At the HISS level, SrAu2Ga (R-3m) shows a volume of 24.1 A^3/atom.
At the BEEF-vdW level, lanthanum cobaltite (Imma) shows a volume of 11.5 A^3/atom. In experiments on LaCoO3 (Pm-3m), the volume is 11.15 Å³/atom (diffraction).
At the PET-OMat-S (machine-learned potential) level, Eu2Rh4AsP3 (Amm2) shows a volume of 17.0 A^3/atom.
According to PET-MAD-S 1.6 (machine-learned potential), delafossite silver gallium oxide (R-3m) (-3% axial strain in the [0001] direction) has a volume of 11.8 A^3/atom. Experiment gives unstrained AgGaO2 (Pna21) a volume of 13.59 Å³/atom (293 K, diffraction).
At the PBEsol level, La2AuSi (Pmmm) shows a volume of 24.8 A^3/atom.
According to Stillinger-Weber (force field), ordered HgS0.2Se0.8 (I-4) has a volume of 27.5 A^3/atom.
According to r2SCAN+D3(BJ), Zr3S3SeTe2 (Cm) (+1.5% biaxial strain in the (001) plane) has a volume of 27.0 A^3/atom.
According to PBEsol+D3, wurtzite cadmium selenide (biaxially strained by +2% in the (10-10) plane) has a volume of 27.5 A^3/atom. As measured, unstrained CdSe (P63mc) has a volume of 28.05 Å³/atom (diffraction).
At the HSE06+D3(BJ) level, NbWSSe3 (P3m1) shows a volume of 19.1 A^3/atom.
According to PBE0, Hg3SSe2 (P3m1) has a volume of 28.2 A^3/atom.
According to r2SCAN, Cs3Li2I5 (Imm2) has a volume of 42.7 A^3/atom.
According to OFR2, AlW3 (P4/mmm) has a volume of 15.4 A^3/atom.